Computed values

tetragonal silicon monoselenide in I41/amd
functional: HSE
theoretical E_g^dir: 1.66 eV
theoretical band gap including spin-orbit coupling: 1.65 eV
volumetric mass density: 2.79 g/cm³
energy relative to competing phases: 71 meV/atom

trigonal Ti3NbAl2 (11-20) surface in P-3m1
functional: the study of adsorption in HSE06 (starting from r2SCAN's structures)
HSE06 adsorption energy of Cl: -2.642 eV

monoclinic Nb3WMo6 (20-1) surface in P21/m
functional: r²SCAN
work function Φ: 3.86 eV

trigonal Ni5Al6 in P-3m1
functional: r²SCAN
heat of formation: -0.64 eV atom⁻¹

orthorhombic As2Se2S (301) surface in Pnma
functional: r2SCAN+rVV10
surface formation energy: 0.26 J m-2

orthorhombic Ag2ZnIn2S5 in C2221
functional: DD-RSH-CAM with spin-orbit coupling
theoretical E_g^dir − E_g (DD-RSH-CAM): 0.00 eV

rhombohedral HgInPSe in R3m
functional: r2SCAN+rVV10
theoretical bandgap: 0.24 eV

tetragonal Li2SrSnS4 in I-42m
functional: r²SCAN
heat of formation: -1.43 eV atom⁻¹

monoclinic Ga2Si2O7 in C2/c
functional: r²SCAN
depth of the hole polaron level: 2.38 eV
self-trapped hole (STH) binding energy: 0.95 eV

monoclinic Ba2Cu2HfS5 in C2/m
functional: r²SCAN
theoretical E_g^dir: 0.66 eV

rhombohedral Hf2Mo2C3 in R-3m
functional: r²SCAN
magnetic moment per atom: 0.00 Bohr magnetons per atom

monoclinic CsTeSe3 in P21/c
functional: HSE
theoretical bandgap: 1.41 eV

orthorhombic Cu3SbS3 in P212121, neutral sulfur vacancy defect (Vac_S), S-rich conditions
functional: r²SCAN
energy of formation: 2.15 eV

orthorhombic YMg10Ag2 (001) surface in Fmmm
functional: r²SCAN
work function Φ: 3.39 eV

tetragonal MgHg2CdS4 in I-42m
functional: r2SCAN+rVV10
volume per atom: 24.6 Å3/atom

tetragonal KPd2P4 in I4/mmm
functional: r²SCAN
incompressibility: 91 GPa

monoclinic In24WSi23O72 in C2
functional: r²SCAN
volumetric mass density: 4.86 g/cm³
energy relative to competing phases: 94 meV/atom
E_coh per atom: 5.47 eV atom⁻¹

orthorhombic Y6RuZn5 in Cmmm
functional: r²SCAN
volumetric mass density: 6.04 g/cm³
energy relative to competing phases: -13 meV/atom
E_coh per atom: 3.60 eV atom⁻¹
total density of states (TDOS) at E_F: 0.59 per eV per atom

cubic NaSr4B3N6 in Im-3m
functional: an estimate of Ce³⁺'s light (r2SCAN+U ΔSCF and a learned potential's force constants)
estimated Stokes shift for trivalent cerium: 0.21 eV
predicted full width at half maximum of each of the two Ce³⁺ emission sub-bands at 300 K: 187 meV

triclinic Fe19Si12O48 (1-10) surface in P-1
functional: r²SCAN
work function Φ: 5.61 eV

monoclinic CuZn2GaS4 (11-1) surface in Cm
functional: r²SCAN
surface formation energy: 0.48 J m-2

rhombohedral NaInS2 in R-3m
functional: r²SCAN
volume per atom: 20.9 Å3/atom
expt.: volume = 20.76 Å³/atom (diffraction)

tetragonal Co3Pd5 in P4/mmm
functional: r2SCAN+rVV10
volume per atom: 13.4 Å3/atom

cubic ordered Cd0.25Zn0.75S in P-43m
functional: r2SCAN+rVV10
incompressibility: 76 GPa